With MEAM (force field), we obtain for L11 CoPt (R-3m, #166) an atomic volume of 14 A^3/atom. As measured, CoPt (P4/mmm) has a volume of 13.34 Å³/atom (diffraction). Calculations on Hf3VS8 (P2/m, #10) ([010] axis strained uniaxially by +1%) with PBE+D3(BJ) yield an atomic volume of 20 A^3/atom.